MgAl₂SiN₄ in I4̄2m, No. 121 by r²SCAN+rVV10 -> atomic volume 10.4 Å³ per atom
SbAsTe₃ in C2/m, No. 12 by r²SCAN+rVV10 -> atomic volume 31.4 Å³ per atom
Be₂PN₃ in Cmc2₁, No. 36 by r2SCAN meta-GGA -> atomic volume 7.8 Å³ per atom
Pr₄FeSn₈ in Pmm2, No. 25 by r2SCAN meta-GGA -> atomic volume 27.4 Å³ per atom
Fe₂O(BO₃) in P2₁/c, No. 14 by r²SCAN+U -> atomic volume 10.0 Å³ per atom [experiment: volume = 9.83 Å³/atom (diffraction)]
NiAs-type titanium(II) selenide by r2SCAN meta-GGA -> atomic volume 18.1 Å³ per atom [experiment: volume = 17.06 Å³/atom (diffraction)]
SrGa₄O₇ in C2/c, No. 15 by r2SCAN meta-GGA -> atomic volume 14.2 Å³ per atom [experiment: volume = 14.11 Å³/atom (diffraction)]
SrAl₂Sb₂O₇ in R32, No. 155 by r2SCAN meta-GGA -> atomic volume 16.1 Å³ per atom
Mn₇GaN₂ in P4/mmm, No. 123 by r2SCAN meta-GGA -> atomic volume 12.5 Å³ per atom
SmCrTeO6 in P-31c by HSE06 hybrid DFT -> atomic volume 12.7 Å³ per atom
SrMn₂F₆ in Pbcn, No. 60 by r²SCAN+U -> atomic volume 14.2 Å³ per atom
beta-sodium metagallate by r2SCAN meta-GGA -> atomic volume 13.1 Å³ per atom [experiment: volume = 13.12 Å³/atom (diffraction)]
G-phase Hf₆Co₇Al₁₆ by r2SCAN meta-GGA -> atomic volume 14.6 Å³ per atom
NbVP in Pnma, No. 62 by r2SCAN meta-GGA -> atomic volume 13.9 Å³ per atom
TiNb₅C₆ in C2/m, No. 12 by r2SCAN meta-GGA -> atomic volume 11.1 Å³ per atom
K₂LiBO₃ in C2, No. 5 by r2SCAN meta-GGA -> atomic volume 13.5 Å³ per atom [experiment: volume = 13.66 Å³/atom (diffraction)]